Mn2MoVSi2 (P-62m) | r2SCAN, quasi-harmonic to first order | mean linear thermal expansion at 300 K by r2SCAN 8.7 10⁻⁶/K | mean linear thermal expansion from 300 to 1000 K by r2SCAN 9.6 10⁻⁶/K | mean Grüneisen parameter at 300 K by r2SCAN 1.52 | thermal pressure coefficient at 300 K by r2SCAN 4.20 MPa/K
NiS (Fm-3m) | r2SCAN, quasi-harmonic to first order | mean linear thermal expansion at 300 K by r2SCAN 7.9 10⁻⁶/K | mean linear thermal expansion from 300 to 1000 K by r2SCAN 8.6 10⁻⁶/K | mean Grüneisen parameter at 300 K by r2SCAN 0.43 | thermal pressure coefficient at 300 K by r2SCAN 0.97 MPa/K; vs experiment: NiS (R3m): linear thermal expansion coefficient = 14.5 10⁻⁶/K (295 K)
CuLi2P (F-43m) | r2SCAN+rVV10, quasi-harmonic to first order | mean linear thermal expansion at 300 K by r2SCAN 25.6 10⁻⁶/K | mean Grüneisen parameter at 300 K by r2SCAN 1.94 | thermal pressure coefficient at 300 K by r2SCAN 5.75 MPa/K
MgHgO2 (R-3m) | r2SCAN, quasi-harmonic to first order | mean linear thermal expansion at 300 K by r2SCAN 10.9 10⁻⁶/K | mean linear thermal expansion from 300 to 1000 K by r2SCAN 12.6 10⁻⁶/K | mean Grüneisen parameter at 300 K by r2SCAN 1.24 | thermal pressure coefficient at 300 K by r2SCAN 3.05 MPa/K
TaRhO4 (I41md) | r2SCAN, quasi-harmonic to first order | mean linear thermal expansion at 300 K by r2SCAN 3.2 10⁻⁶/K | mean linear thermal expansion from 300 to 1000 K by r2SCAN 4.4 10⁻⁶/K | mean Grüneisen parameter at 300 K by r2SCAN 0.87 | thermal pressure coefficient at 300 K by r2SCAN 2.36 MPa/K
ordered Ta0.5Nb0.5Ni3 (P4/mmm) | r2SCAN, quasi-harmonic to first order | mean linear thermal expansion at 300 K by r2SCAN 9.0 10⁻⁶/K | mean linear thermal expansion from 300 to 1000 K by r2SCAN 9.5 10⁻⁶/K | mean Grüneisen parameter at 300 K by r2SCAN 1.93 | thermal pressure coefficient at 300 K by r2SCAN 6.23 MPa/K
Au3Tm3Sb4 (I-43d) | r2SCAN, quasi-harmonic to first order | mean linear thermal expansion at 300 K by r2SCAN 13.7 10⁻⁶/K | mean linear thermal expansion from 300 to 1000 K by r2SCAN 13.9 10⁻⁶/K | mean Grüneisen parameter at 300 K by r2SCAN 2.15 | thermal pressure coefficient at 300 K by r2SCAN 3.69 MPa/K
ZrSnO4 (Pmmm) | r2SCAN, quasi-harmonic to first order | mean linear thermal expansion at 300 K by r2SCAN 3.3 10⁻⁶/K | mean linear thermal expansion from 300 to 1000 K by r2SCAN 4.5 10⁻⁶/K | mean Grüneisen parameter at 300 K by r2SCAN 0.79 | thermal pressure coefficient at 300 K by r2SCAN 1.98 MPa/K
GaFe7 (Im-3m) | r2SCAN, quasi-harmonic to first order | mean linear thermal expansion at 300 K by r2SCAN 11.8 10⁻⁶/K | mean linear thermal expansion from 300 to 1000 K by r2SCAN 12.7 10⁻⁶/K | mean Grüneisen parameter at 300 K by r2SCAN 1.86 | thermal pressure coefficient at 300 K by r2SCAN 5.92 MPa/K
Be5ZnMg6Si6O24 (P1) | r2SCAN, quasi-harmonic to first order | mean linear thermal expansion at 300 K by r2SCAN 2.2 10⁻⁶/K | mean linear thermal expansion from 300 to 1000 K by r2SCAN 4.2 10⁻⁶/K | mean Grüneisen parameter at 300 K by r2SCAN 0.38 | thermal pressure coefficient at 300 K by r2SCAN 0.92 MPa/K
Al3Ga2Lu3O12 garnet | r2SCAN, quasi-harmonic to first order | mean linear thermal expansion at 300 K by r2SCAN 7.0 10⁻⁶/K | mean linear thermal expansion from 300 to 1000 K by r2SCAN 8.4 10⁻⁶/K | mean Grüneisen parameter at 300 K by r2SCAN 1.41 | thermal pressure coefficient at 300 K by r2SCAN 3.88 MPa/K
Co2MgO4 (P4122) | r2SCAN, quasi-harmonic to first order | mean linear thermal expansion at 300 K by r2SCAN 6.0 10⁻⁶/K | mean linear thermal expansion from 300 to 1000 K by r2SCAN 7.9 10⁻⁶/K | mean Grüneisen parameter at 300 K by r2SCAN 1.13 | thermal pressure coefficient at 300 K by r2SCAN 3.49 MPa/K
Zr2Tm (P6/mmm) | r2SCAN, quasi-harmonic to first order | mean linear thermal expansion at 300 K by r2SCAN 8.2 10⁻⁶/K | mean linear thermal expansion from 300 to 1000 K by r2SCAN 8.7 10⁻⁶/K | mean Grüneisen parameter at 300 K by r2SCAN 1.13 | thermal pressure coefficient at 300 K by r2SCAN 1.87 MPa/K
Co4TiSc3 (Im-3m) | r2SCAN, quasi-harmonic to first order | mean linear thermal expansion at 300 K by r2SCAN 10.1 10⁻⁶/K | mean linear thermal expansion from 300 to 1000 K by r2SCAN 10.8 10⁻⁶/K | mean Grüneisen parameter at 300 K by r2SCAN 1.29 | thermal pressure coefficient at 300 K by r2SCAN 3.34 MPa/K
Ta6Al2O11 (P-3m1) | r2SCAN, quasi-harmonic to first order | mean linear thermal expansion at 300 K by r2SCAN 3.9 10⁻⁶/K | mean linear thermal expansion from 300 to 1000 K by r2SCAN 5.1 10⁻⁶/K | mean Grüneisen parameter at 300 K by r2SCAN 0.97 | thermal pressure coefficient at 300 K by r2SCAN 2.55 MPa/K
W2Re2Al3 (I4/mmm) | r2SCAN, quasi-harmonic to first order | mean linear thermal expansion at 300 K by r2SCAN 6.5 10⁻⁶/K | mean linear thermal expansion from 300 to 1000 K by r2SCAN 7.2 10⁻⁶/K | mean Grüneisen parameter at 300 K by r2SCAN 1.74 | thermal pressure coefficient at 300 K by r2SCAN 4.45 MPa/K
LaSbSiO6 (P-31c) | r2SCAN, quasi-harmonic to first order | mean linear thermal expansion at 300 K by r2SCAN 3.7 10⁻⁶/K | mean linear thermal expansion from 300 to 1000 K by r2SCAN 5.0 10⁻⁶/K | mean Grüneisen parameter at 300 K by r2SCAN 0.77 | thermal pressure coefficient at 300 K by r2SCAN 1.77 MPa/K
Sn4Zn2Li3 (P63/mmc) | r2SCAN, quasi-harmonic to first order | mean linear thermal expansion at 300 K by r2SCAN 18.6 10⁻⁶/K | mean Grüneisen parameter at 300 K by r2SCAN 1.37 | thermal pressure coefficient at 300 K by r2SCAN 2.48 MPa/K
YAsO4 (P21/c) | r2SCAN, quasi-harmonic to first order | mean linear thermal expansion at 300 K by r2SCAN 6.8 10⁻⁶/K | mean linear thermal expansion from 300 to 1000 K by r2SCAN 8.0 10⁻⁶/K | mean Grüneisen parameter at 300 K by r2SCAN 0.98 | thermal pressure coefficient at 300 K by r2SCAN 2.41 MPa/K
Al2NiMn (P4/mmm) | r2SCAN, quasi-harmonic to first order | mean linear thermal expansion at 300 K by r2SCAN 14.3 10⁻⁶/K | mean linear thermal expansion from 300 to 1000 K by r2SCAN 15.4 10⁻⁶/K | mean Grüneisen parameter at 300 K by r2SCAN 1.62 | thermal pressure coefficient at 300 K by r2SCAN 4.74 MPa/K
Pd2CaAs2 (I4/mmm) | r2SCAN, quasi-harmonic to first order | mean linear thermal expansion at 300 K by r2SCAN 17.2 10⁻⁶/K | mean linear thermal expansion from 300 to 1000 K by r2SCAN 17.8 10⁻⁶/K | mean Grüneisen parameter at 300 K by r2SCAN 2.30 | thermal pressure coefficient at 300 K by r2SCAN 4.89 MPa/K
GaSbO4 (I41md) | r2SCAN, quasi-harmonic to first order | mean linear thermal expansion at 300 K by r2SCAN 4.9 10⁻⁶/K | mean linear thermal expansion from 300 to 1000 K by r2SCAN 6.4 10⁻⁶/K | mean Grüneisen parameter at 300 K by r2SCAN 1.08 | thermal pressure coefficient at 300 K by r2SCAN 2.99 MPa/K
FeCo4Ir (P4/mmm) | r2SCAN, quasi-harmonic to first order | mean linear thermal expansion at 300 K by r2SCAN 7.5 10⁻⁶/K | mean linear thermal expansion from 300 to 1000 K by r2SCAN 7.9 10⁻⁶/K | mean Grüneisen parameter at 300 K by r2SCAN 1.45 | thermal pressure coefficient at 300 K by r2SCAN 4.77 MPa/K
CoO2 (Pnnm) | r2SCAN, quasi-harmonic to first order | mean linear thermal expansion at 300 K by r2SCAN 6.9 10⁻⁶/K | mean linear thermal expansion from 300 to 1000 K by r2SCAN 9.2 10⁻⁶/K | mean Grüneisen parameter at 300 K by r2SCAN 1.43 | thermal pressure coefficient at 300 K by r2SCAN 4.67 MPa/K